{"compound": "antifluorite K2Po", "method": "HSE06", "calculated minimum direct band gap [eV]": 2.40, "calculated E_gap with SO coupling [eV]": 1.71, "calculated minimum direct band gap with spin-orbit coupling [eV]": 1.76}
{"compound": "V3NbSe2S6", "space_group": "Pmm2, orthorhombic", "method": "HSE06", "calculated minimum direct band gap [eV]": 0.64}
{"compound": "CsSrYCl6", "space_group": "P312", "method": "HSE06", "calculated minimum direct band gap [eV]": 6.93, "calculated E_gap with SO coupling [eV]": 6.85}
{"compound": "RbCeSe4", "space_group": "P4/nbm", "method": "HSE06", "calculated minimum direct band gap [eV]": 2.20}
{"compound": "ZrRbCl5", "space_group": "C2/c, monoclinic", "method": "r²SCAN+rVV10", "calculated minimum direct band gap [eV]": 3.36}
{"compound": "SrCaCdBiAs", "space_group": "Cmc21", "method": "HSE06", "calculated minimum direct band gap [eV]": 0.76, "calculated E_gap with SO coupling [eV]": 0.40, "calculated minimum direct band gap with spin-orbit coupling [eV]": 0.40}
{"compound": "NaY(CN2)2", "space_group": "Pbcn", "method": "HSE06", "calculated minimum direct band gap [eV]": 5.02, "calculated E_gap with SO coupling [eV]": 5.01}
{"compound": "UAg2Tl2Se4", "space_group": "C2/m, monoclinic", "method": "HSE06", "calculated minimum direct band gap [eV]": 1.85}
{"compound": "NiLa4LiO8", "space_group": "Cmmm, orthorhombic", "method": "GW (G₀W₀@r²SCAN)", "calculated minimum direct band gap [eV]": 2.93, "calculated E_gap with SO coupling [eV]": 2.92, "QP weight at the VBM": 0.72, "Z_CBM": 0.71}
{"compound": "CaKCsBr4", "space_group": "I4mm, tetragonal", "method": "HSE06", "calculated minimum direct band gap [eV]": 5.52, "calculated E_gap with SO coupling [eV]": 5.31}
{"compound": "InBeNaBr4", "space_group": "P21/m, monoclinic", "method": "HSE06", "calculated minimum direct band gap [eV]": 4.52, "calculated E_gap with SO coupling [eV]": 3.95}
{"compound": "GdVO8Se2", "space_group": "P21/m, monoclinic", "method": "HSE06", "calculated minimum direct band gap [eV]": 2.75}
{"compound": "CoS6F2", "space_group": "P-1, triclinic", "method": "HSE06", "calculated minimum direct band gap [eV]": 2.61}
{"compound": "C10H14N2NiO6", "space_group": "P21, monoclinic", "method": "r²SCAN+rVV10", "calculated minimum direct band gap [eV]": 2.68}
{"compound": "C8H16MnN8O6", "space_group": "P21/c, monoclinic", "method": "HSE06", "calculated minimum direct band gap [eV]": 4.09}
{"compound": "MgCaSrSi2O7", "space_group": "P21, monoclinic", "method": "HSE06", "calculated minimum direct band gap [eV]": 6.67, "calculated E_gap with SO coupling [eV]": 6.31}
{"compound": "Cs3GeSe3", "space_group": "C2/c", "method": "HSE06", "calculated minimum direct band gap [eV]": 2.57, "calculated E_gap with SO coupling [eV]": 2.54}
{"compound": "Ca2O5S", "space_group": "C2/m, monoclinic", "method": "HSE06", "calculated minimum direct band gap [eV]": 5.03, "calculated E_gap with SO coupling [eV]": 4.98}
{"compound": "TiMn2Se4", "space_group": "Cm, monoclinic", "method": "HSE06", "calculated minimum direct band gap [eV]": 0.53}
{"compound": "Ba3CaCN4", "space_group": "Pnma, orthorhombic", "method": "HSE06", "calculated minimum direct band gap [eV]": 2.32, "calculated E_gap with SO coupling [eV]": 2.27}
{"compound": "PbAgK2F8", "space_group": "P-1, triclinic", "method": "r²SCAN", "calculated minimum direct band gap [eV]": 1.89, "calculated E_gap with SO coupling [eV]": 1.15}
{"compound": "RhScO3", "space_group": "Cmcm, orthorhombic", "method": "HSE06", "calculated minimum direct band gap [eV]": 3.40, "calculated E_gap with SO coupling [eV]": 3.28}
{"compound": "La(CN2)Br", "space_group": "P21/m", "method": "HSE06", "calculated minimum direct band gap [eV]": 4.70, "calculated E_gap with SO coupling [eV]": 4.53}
{"compound": "BN", "space_group": "P63/mmc, hexagonal", "experiment": "band gap 6.0 eV (hexagonal (α-BN), approximate); BN (hexagonal (layered), P63/mmc): smallest direct gap 6.42 eV (film, 300 K, photocurrent excitation spectroscopy)", "method": "HSE06", "calculated minimum direct band gap [eV]": 5.42, "calculated E_gap with SO coupling [eV]": 4.76}
{"compound": "Rb2TlTiI6", "space_group": "P-1", "method": "HSE06", "calculated minimum direct band gap [eV]": 2.42, "calculated E_gap with SO coupling [eV]": 2.25}
{"compound": "Cd2P3Cl", "space_group": "C2/c, monoclinic", "experiment": "band gap 1.87 eV (powder)", "method": "HSE06", "calculated minimum direct band gap [eV]": 2.36, "calculated E_gap with SO coupling [eV]": 1.91}
{"compound": "C22H30O4S2Si2", "space_group": "P-1", "method": "HSE06", "calculated minimum direct band gap [eV]": 3.25, "calculated E_gap with SO coupling [eV]": 3.25}
{"compound": "CoLiCsSe2", "space_group": "I-4m2, tetragonal", "method": "HSE06", "calculated minimum direct band gap [eV]": 3.12}
{"compound": "BiFe2SnO6", "space_group": "P1", "method": "HSE06", "calculated minimum direct band gap [eV]": 2.51, "calculated E_gap with SO coupling [eV]": 1.55}
{"compound": "CdRb2P2Se6", "space_group": "P21/c, monoclinic", "experiment": "band gap 2.58 eV (monoclinic)", "method": "HSE06", "calculated minimum direct band gap [eV]": 2.96, "calculated E_gap with SO coupling [eV]": 2.82}
{"compound": "Np2CeCs2S6", "space_group": "C2/m, monoclinic", "method": "HSE06", "calculated minimum direct band gap [eV]": 1.73}
{"compound": "Bi2NdO4I", "space_group": "P4/mmm, tetragonal", "method": "HSE06", "remark": "4f levels left out", "calculated minimum direct band gap [eV]": 2.50}